Simulation summary

| Crystal | Symmetry | System | experiment | Theory | Remark | Result |
|---|---|---|---|---|---|---|
| β-InSe | P63/mmc | - | - | PBE+D3(BJ) | - | atomic volume 29.4 Å³/atom |
| Remeika phase Sn₁₃Co₄La₃ | - | Al replacing Sn (12-fold site), on 1 of 26 sublattice sites | - | MACE-MPA-0 (machine-learned potential) | - | ΔE_sub 0.47 eV |
| 1T-TiSe₂ | - | - | - | PBE+D3(BJ) | - | DOS near EF (about ±0.4 eV) 0.321 states/eV per atom |
| TiHfN₂ | P4/mmm, No. 123 | neutral Hf-site vacancy, calculated in a cell of 32 atoms | - | DFT-PBE | - | DOS near EF (about ±0.4 eV) 0.383 states/eV per atom |
| Si₂CGe | P3m1, No. 156 | neutral C on the Si site (3-fold site), calculated in a cell of 36 atoms | - | DFT-PBE | - | DOS near EF (about ±0.4 eV) 0.237 states/eV per atom |
| ZrCl3 | P63/mcm | S substituting for Cl, 1 in 18 | - | PET-OMat-S (machine-learned potential) | doubtful: it includes the strain energy of another functional's geometry | ΔE_sub 0.66 eV |
| PtHfSi (010) | Pnma, No. 62 | 7.7-Å-thick slab | - | revPBE | - | work function Φ 4.42 eV |
| Ga₂In₃P₅ | I4̄m2, No. 119 | - | - | PBE+D3 | doubtful: it includes the strain energy of another functional's geometry | E_f -0.33 eV atom⁻¹ |
| ZnCd₂S₃ | Imm2, No. 44 | neutral Zn-site vacancy, 30-atom cell, μi = μi(pure element) | - | DFT-PBE | - | E_form 4.20 eV |
| NbSe₂ | - | neutral Nb-site vacancy in a sheet, calculated in a cell of 36 atoms | - | GFN1-xTB (tight binding) | - | DOS near EF (about ±0.4 eV) 0.851 states/eV per atom |
| NiCoGe₂ (010) | Pmc2₁, No. 26 | 11.9-Å-thick slab | - | DFT (LDA) | doubtful: it includes the strain energy of another functional's geometry | surface energy per unit area 2.15 J/m2 |
| CoNi2Si6 | I4/mmm | (100) surface, 3.8 Å film | - | DFT-PBE | - | DOS near EF (about ±0.2 eV) 0.442 states/eV per atom |
| V₃NbO₈ | P2/m, No. 10 | - | - | DFT-r2SCAN | - | DOS near EF (about ±0.4 eV) 0.407 states/eV per atom; spin polarization around the Fermi energy 98.89 %; maximum local spin moment 1.549 μ_B |
| GeO2 | I41/amd | - | GeO2 (P42/mnm): volume = 9.22 Å³/atom (diffraction) | rigid-ion Morse (force field) | - | atomic volume 10.2 Å³/atom |
| MgCu2-type Rh₂Ba | - | neutral Ba-site vacancy, 24-atom supercell, Ba-rich conditions | - | PET-OMat-S (machine-learned potential) | - | E_form 2.44 eV |
| Ru (112̄0) | - | 4.1-Å-thick slab | - | DFT-PBE | - | DOS near EF (about ±0.2 eV) 1.485 states/eV per atom |